Simulation summary

crystal & symmetry & system & theory & remark & result & experiment \\
\hline
LaGa3 & C2/m & - & r²SCAN+D4 & - & atomic volume 21.3 Å3/atom & - \\
ordered Cd0.5Hg0.5Se0.5Te0.5 & P3m1 & Hg_Te⁰ (next to 1 Cd and 3 Hg), 32-atom supercell, referenced to the pure elements & GGA-PBEsol & - & formation energy 1.41 eV & - \\
TaSc2C2 & C2/c & - & r²SCAN & - & cell parameter a 5.585 Å; lattice parameter b 9.773 Å; unit-cell edge length c 5.601 Å; D_calc 6.727 g/cm³; mean nearest-neighbour distance 2.179 Å; conventional unit-cell parameter β 107.8 deg & - \\
orthorhombic lanthanum tantalate & - & Y_Ta, on 1 of 4 sublattice sites & r²SCAN & - & calculated widest band gap in the vicinity of the Fermi level 3.924 eV; calculated HOMO-LUMO gap 3.924 eV & - \\
Al4Ir5Mo & P4/mmm & Al_Mo⁰, 40-atom supercell, referenced to the pure elements & OFR2 & doubtful: it includes the strain energy of another functional's geometry & formation energy -0.11 eV & - \\
GaNi4Ir2Si & P-4m2 & Co_Si, on 1 of 4 sublattice sites & PBEsol+DMFT & - & highest long-lived on-site d-electron moment in the paramagnetic (PM) phase 1.311 μ_B; largest instantaneous d-shell moment m_inst 1.791 μ_B & - \\
Pb3GeO8 & P2 & - & MACE-MPA-0 (machine-learned potential) & - & VRH shear modulus G 49.93 GPa; polycrystalline Young's modulus (Hill) 132.4 GPa; highest phonon frequency at q = 0 for the cell used in the calculation 606.4 cm⁻¹; PbO2–GeO2 mixing energy (Pbcn endmembers as reference) 36.75 meV atom⁻¹; Poisson's ratio from the Hill-averaged bulk and shear moduli 0.326; polycrystalline P-wave velocity 4.716 km/s & - \\
FeCo3Pd2 & P-3m1 & (10-10) surface, 6.8 Å film & HSE & - & calculated bandgap energy 0.00 eV & - \\
Cu7Ag3 & Pmmm & (110)-oriented surface, 8.1 Å thick layer & HSE12s & doubtful: it includes the strain energy of another functional's geometry & surface energy per unit area 1.05 J/m^2 & - \\
β-CuPd & - & Na_Cu, on 1 of 16 sublattice sites & GGA-PBEsol & - & energy of substitution 0.80 eV & - \\
Sn2Pd4La & P42/mnm & (001)-oriented surface, 8.5 Å thick layer & MACE-MPA-0 (machine-learned potential) & - & surface energy per unit area 1.05 J/m^2 & - \\
HgCd2SeTe2 & P3m1 & - & GGA-PBEsol & - & bulk modulus K 44 GPa & - \\
ordered GaP0.5As0.5 & - & (110) slab, ca. 10 Å thick & HISS & - & calculated bandgap energy 1.38 eV & - \\
PdTiGe & P31m & Ti-site vanadium, on 1 of 9 sublattice sites & GGA-PBEsol & - & energy of substitution 1.23 eV & - \\
PtN2 (platinum pernitride) & Pa-3 & F_N, on 1 of 16 sublattice sites & DD-r²SCANH & doubtful: the moment doesn't fit the electron count, so bands are partly filled on this k-mesh & calculated widest band gap in the vicinity of the Fermi level 0.325 eV; calculated HOMO-LUMO gap 0.000 eV; net spin magnetisation per cell 1.5 μ_B; maximum local spin moment 0.638 μ_B & - \\
Zn2YGe2 & Cmcm & - & r²SCAN & - & DOS near EF (about ±0.2 eV) 0.281 states/eV per atom & - \\
AuPtHf2 & P21/m & (001)-oriented surface, 12.6 Å thick layer & DFT-LDA & doubtful: it includes the strain energy of another functional's geometry & surface energy per unit area 2.15 J/m^2 & - \\
AuCsS & Cmcm & (100)-oriented surface, 10.4 Å thick layer & GGA-PBEsol & - & electron affinity 2.30 eV & - \\
GaZn2Y3 & P-3m1 & - & r²SCAN & - & cell parameter a 5.040 Å; unit-cell edge length c 6.184 Å; D_calc 5.703 g/cm³; mean nearest-neighbour distance 3.031 Å; min. internuclear distance 3.011 Å & - \\
Y2Sb & P4/nmm & (001) surface, 8.4 Å film & DFT-LDA & - & calculated bandgap energy 0.00 eV & - \\
CuPdHf2 & P4/mmm & (110)-oriented surface, 6.9 Å thick layer & PBEsol+DMFT & - & highest long-lived on-site d-electron moment in the paramagnetic (PM) phase 0.045 μ_B; largest instantaneous d-shell moment m_inst 0.842 μ_B; QP mass enhancement 1.005 & - \\
monoclinic magnesium tungstate & - & Co_W, x_Co = 25% & GGA-PBEsol & doubtful & calculated widest band gap in the vicinity of the Fermi level 0.809 eV & undoped MgWO4 (wolframite, monoclinic, P2/c): band gap 4.06 eV \\
LaSnO & P4/nmm & - & HSE & - & DOS near EF (about ±0.4 eV) 0.193 states/eV per atom & - \\
Ni2FeRhO6 & R3 & V_Ni⁰ (site 1 of 2), 40-atom host supercell & r²SCAN+rVV10 & - & net spin magnetisation per cell 24 μ_B; maximum local spin moment 3.726 μ_B & - \\